First-principles data

crystal & space group & system & measured & functional & remark & result \\
\hline
ZrTiAg & P4/nmm & (100)-oriented surface, 10.4 Å thick film & - & DFT (LDA) & doubtful: it includes the strain energy of another functional's geometry & surface energy per unit area 2.15 J/m² \\
Mg2ScPd3 & P4/mmm & neutral magnesium vacancy defect, 48-atom supercell, elemental reference states & - & DFT-r2SCAN & - & defect formation enthalpy ΔH_f 2.23 eV \\
Sc2Hf2Ir3 & R-3m & palladium incorporated on the iridium sublattice (11-fold site), sublattice concentration 1/21 & - & DFT (LDA) & doubtful: it includes the strain energy of another functional's geometry & substitution energy 0.81 eV \\
AgAu4In & C2 & - & - & SevenNet-l3i5 (machine-learned potential) & - & average volume per atom 18.8 Å^3/atom \\
ordered Sn0.5Ge0.5S0.5Se0.5 & P21/m & free-standing 2D crystal, 1 layer thick & - & DFT (LDA) & - & formation energy per atom -0.31 eV atom⁻¹ \\
Cu3AsS4 & I-42m & Na substituting for As, 1 in 4 & - & DFT-HSE06 & doubtful: it includes the strain energy of another functional's geometry & substitution energy 2.16 eV \\
HfNb2B4 & Immm & neutral hafnium-on-niobium antisite defect, 35-site supercell & - & DFT-PBEsol & - & near-Fermi-level density of states (DOS, window half-width ≈ 0.4 eV) 0.164 states/eV per atom \\
TaRuCu2 & I4/mmm & (100)-oriented surface, 3.6 Å thick film & - & r²SCAN+SOC & - & surface energy per unit area 2.30 J/m² \\
Cu3Nb2O8 & P-1 & - & Cu3Nb2O8 (P-1): band gap = 2.5 eV (film, 145 nm, 295 K, UV-vis absorption edge) & HSE12 & not the ground state; doubtful & calculated largest spacing between adjacent energy levels near the Fermi level 3.833 eV \\
MgB7 & Imma & mercury incorporated on the boron sublattice (site 1 of 5), sublattice concentration 1/28 & - & PET-OMat-S (machine-learned potential) & - & substitution energy 7.05 eV \\
CaPbO3 & Pnma & (001)-oriented surface, 8.5 Å thick film & - & r²SCAN+rVV10 & - & CBM depth below vacuum 5.30 eV \\
rock-salt SnSe & Fm-3m & Br substituting for Se, 1 in 16 & - & DFT-r2SCAN & doubtful: the cells may differ in a second way, such as a distortion that only some of them made, so their differences needn't come from the stated change & unit-cell edge length a 6.125 angstrom; mean dopant-site bond length (CN = 6) 3.216 angstrom; ΔV/V (per-atom volumes) 5.111 % \\